Nb3Ru (space group Immm), (010) surface, 9.0 Å film / PET-OMat-S (machine-learned potential) / specific surface energy 2.21 J m-2
rhombohedral double perovskite TaBiBa2O6, Rb_Ba defect, 1/6 substitution / MACE-MPA-0 (machine-learned potential) / substitution energy 2.75 eV
Mo2STe3 (space group Pmn21) / rVV10 / G_Hill 27.22 GPa / isotropic Young's modulus in the Voigt–Reuss–Hill (VRH) scheme 67.10 GPa / Poisson's ratio (Hill) 0.233
(11-20) BiAgBa surface (space group P-6m2), film thickness 4.9 Å / vdW-DF2 / ionization potential 3.56 eV
ordered Na0.625Li0.375 (space group Im-3m), Hf_Na defect (next to 8 Na), 1/20 substitution / OFR2 (remark: doubtful: the cell isn't fully relaxed) / substitution energy 3.37 eV
Sc3Rh2In3 (space group P-62m), (10-10) surface, 12.8 Å film / HISS / WF 3.52 eV
Sn3CuPd4Sr2 (space group P-4m2) / PBEsol / D(E) averaged from about 0.4 eV below to about 0.4 eV above EF 0.518 states/eV per atom
CuY3GeSe7 (space group P63), Sn_Ge defect, 1/4 substitution / LDA / computed maximum gap around the Fermi energy 1.121 eV / computed electronic gap between occupied and empty levels 1.121 eV
AuCoIr10 (space group C2/m) / r²SCAN / computed VBM–CBM gap 0.00 eV
(100) In2CuPSe2 surface (space group I-4m2), film thickness 4.1 Å / PBEsol / computed VBM–CBM gap 0.50 eV
ordered Rb0.5K0.5C (space group Pnma) / HSE12 / computed maximum gap around the Fermi energy 5.461 eV / computed electronic gap between occupied and empty levels 5.461 eV
ordered Ta0.5Nb0.5CoP (space group Pmn21) / r²SCAN / E_f -0.84 eV atom⁻¹
Pb6STe2Se3 (space group C2/m) / MACE-MPA-0 (machine-learned potential) / average volume per atom 31.4 Å3/atom
(001) copper tungstate surface (space group P21/c), film thickness 7.9 Å / HSE06 (remark: not the ground state) / computed VBM–CBM gap 3.11 eV; vs measured: CuWO4 (P-1): optical gap = 2.3 eV (from a fit that assumes an indirect gap, at room temperature, by optical absorption, on a single crystal)
quaternary Heusler SnCoFeTi / MACE-MPA-0 (machine-learned potential) (remark: without LO-TO splitting) / highest-frequency Γ mode without LO–TO splitting 234 cm⁻¹
CuPt3Sc2Si4 (space group P-4m2) / HISS / D(E) averaged from about 0.4 eV below to about 0.4 eV above EF 0.344 states/eV per atom
(100) BiInAg surface (space group Immm), film thickness 8.3 Å / LDA (remark: doubtful) / D(E) averaged from about 0.2 eV below to about 0.2 eV above EF 0.507 states/eV per atom
CuY2Mg3 (space group R-3m), Lu_Y defect, 1/8 substitution / SG4 / D(E) averaged from about 0.4 eV below to about 0.4 eV above EF 0.931 states/eV per atom
Rh3MgB (space group C2), Cd_Mg defect, 1/6 substitution / PBEsol / substitution energy 0.90 eV
LaZn2GeC (space group Cmcm) / AM05 / D(E) averaged from about 0.4 eV below to about 0.4 eV above EF 0.389 states/eV per atom
ordered LaRuGe0.5Si0.5 (space group P4mm) / SG4 / D(E) averaged from about 0.4 eV below to about 0.4 eV above EF 0.703 states/eV per atom
(110) Sn4CuAu2 surface (space group C2/m), film thickness 7.7 Å / PET-MAD-S 1.6 (machine-learned potential) / specific surface energy 0.71 J m-2
CoIr7 (space group Fm-3m) / r²SCAN / unit-cell edge length a 7.642 Å
ordered In0.2Ga0.8P0.2Sb0.8 (space group R3m), Ga_i^{×} defect, simulation box of 30 atoms / r²SCAN / D(E) averaged from about 0.4 eV below to about 0.4 eV above EF 0.176 states/eV per atom